Task: estimate the hybrid DFT (HSE06) result for the (10-10) facet of NiPd5 (R32) (d_slab = 5.4 Å).
Answer: theoretical band gap 0.0 eV

Task: estimate the HISS result for the (101) facet of β-silver cadmium iodide (I-42m) (d_slab = 11.3 Å).
Answer: theoretical band gap 3.7 eV

Task: estimate the DFT-PBEsol result for the (10-11) facet of Co2CuSc4 (R-3m) (d_slab = 11.2 Å).
Answer: density of states N(E) averaged over approximately EF ± 0.2 eV 0.838 states/eV per atom

Q: What does DFT-PBEsol give for V_Sc^{×} (site 2 of 2) in Al3Ga2P8Sc3 (Cmm2) (32-atom simulation cell) (remark: doubtful: the cell, or its vacuum, may be too small for this result)?
A: The theoretical largest spacing between adjacent energy levels near the Fermi level is 0.238 eV and the theoretical highest occupied to lowest unoccupied eigenvalue gap is 0.000 eV.

Q: What does r²SCAN+SOC give for the (100) surface of BaRuZnP (P4/nmm) (4.0 Å film)?
A: The theoretical band gap is 0.0 eV.

Q: What does vdW-DF3-opt2 give for a sheet of LiZnCl3 (Cmc21) (2 layers)?
A: The average electron effective mass is 0.44 m0.

Task: estimate the DFT (r2SCAN) result for the (100) facet of Ta2Ti2Zn (Fmmm) (d_slab = 6.9 Å).
Answer: workfunction 3.9 eV

Task: estimate the DFT (r2SCAN) result for V_Ge^{×} in Cu3GeLa2 (Fmmm) (36-atom host supercell, chemical potentials taken from the elemental phases).
Answer: E_f 2.3 eV

Task: estimate the DFT-PBEsol result for BiCa2LaO6 (R-3).
Answer: arithmetic mean of the Voigt and Reuss shear moduli 55.79 GPa, E_VRH 143.4 GPa, C11 208.8 GPa and C12 94.55 GPa

Task: estimate the PET-MAD-S 1.6 (machine-learned potential) result for ordered Mg0.5Hg0.5Se (Cm).
Answer: formation energy from the elements -0.9 eV atom⁻¹

Task: estimate the r²SCAN+D3(BJ) result for YGaI (P-3m1).
Answer: a-axis length 4.157 Å, c-axis length 11.48 Å, ρ_calc 5.521 g/cm³, average nearest-neighbor distance 2.847 Å and average layer-to-layer distance 11.48 Å
As measured, it has a = 4.179, c = 11.434 Å (experimental cell quoted from ICSD 417149).

Q: What does DFT-PBEsol give for FePTi (P-62m)?
A: The formation energy from the elements is -1.2 eV atom⁻¹.